Crystal & Space group & Case & Functional & net magnetic moment μ [μ_B/atom] & measured \\
\hline
FeTe & - & ultrathin sheet & PBE & 0.95 & - \\
cubic TiNbCo₄ & F-43m, #216 & (001)-plane biaxial strain: -0.75% & PBE & 0.21 & - \\
orthorhombic SrMn₄AlO₇ & Cmc2₁, #36 & - & PBE+U & 0.08 & - \\
tetragonal MnCoGa₂ & I4/mmm, #139 & [001] axis strained uniaxially by -2.25% & PBE & 0.00 & unstrained MnCoGa2 (Fm-3m): saturation moment per atom = 0.335 μB (5 K, magnetometry) \\